DFT results

Compound & Space group & Case & Functional & Remark & Result & measured \\
\hline
TaNb3B3C & Cm, #8 & - & N12 & - & cell volume per atom 11.0 Å^3/atom & - \\
ScInS3 & P21/m & - & rVV10 & - & lowest optical phonon frequency at Γ (imaginary shown as negative) 28.77 1/cm & - \\
ilmenite-type magnesium metagermanate & R-3, #148 & [0001] axis strained uniaxially by -2% & r²SCAN+D3(BJ) & - & calculated band gap 4.96 eV & unstrained MgGeO3 (Pbca): optical gap 5.68 eV (polycrystal, 295 K, diffuse reflectance) \\
Mg2Y & I4/mmm & - & PET-OMAD-S (machine-learned potential) & doubtful: it relaxed to a cell whose proportions differ from the given one's by over 8% & single-crystal elastic constant C44 38.83 GPa; Poisson's ratio νH in the Hill approximation 0.258; longitudinal sound velocity vl (polycrystalline) 4.672 km/s; transverse sound velocity vt of the polycrystalline aggregate 2.668 km/s; Debye temperature (elastic) 301.1 K & - \\
Ga4Al3P4As3 & R3m, #160 & - & MACE-MPA-0 (machine-learned potential) & - & bulk elastic modulus 82 GPa & - \\
intermetallic Y6Pt3AlGa2 & C2, #5 & - & r²SCAN & - & average distance from Al to its 2 nearest neighbors 2.650 angstrom; average distance from Ga to its 2 nearest neighbors 2.768 angstrom & - \\
Cd3BiClI2 & Pm, #6 & - & r²SCAN & - & length of lattice vector a 7.278 angstrom; b 4.861 angstrom; length of lattice vector c 7.779 angstrom; density ρ 5.070 g/cm³; mean NN distance 2.765 angstrom; conventional unit cell angle β 96.10 ° & - \\
CaRhNiSi2 (calcium rhodium nickel silicide) & I-4m2, #119 & [110] axis strained uniaxially by +2.4% & GGA-PBEsol & - & DOS near EF (about ±0.2 eV) 0.580 states/eV per atom; elastic strain energy 3.719 meV per atom; uniaxial stress (+ tensile, − compressive) 2.865 GPa & - \\
In2ZrCl6 (indium zirconium chloride) & P-3m1, #164 & - & DD-r²SCANH & - & calculated band gap 4.51 eV & - \\
Al2Sc3N5 & C2/m & - & mBEEF & - & heat of formation -1.71 eV atom⁻¹ & - \\
BaSr3Au4Sn2 & C2 & - & rev-vdW-DF2 & doubtful: it includes the strain energy of another functional's geometry & heat of formation -0.73 eV atom⁻¹ & - \\
KNaSbH & P3m1, #156 & - & MACE-MPA-0 (machine-learned potential) & without LO-TO splitting & ω_max(Γ) 1629 1/cm & - \\
RbNaOsO4 (rubidium sodium osmium oxide) & I-4, #82 & - & HSE & - & calculated band gap 2.54 eV & - \\
MnPt3O6 (manganese platinum oxide) & Cmmm, #65 & - & PBEsol+DMFT & not the ground state & calculated band gap 0.26 eV & - \\
MgScGe2 (magnesium scandium germanide) & P4/mmm, #123 & - & MACE-MPA-0 (machine-learned potential) & - & lowest optical phonon frequency at Γ (imaginary shown as negative) 96.93 1/cm & - \\
Ag2Zn5Al & I4/mmm & - & r²SCAN & - & ab-plane electron-phonon resistivity at 300 K 8.088 micro-ohm cm; phonon-limited electrical resistivity ρc at 300 K 8.426 micro-ohm cm; electron-phonon coupling strength λ 0.499; electronic mean free path at T = 300 K 11.46 nm & - \\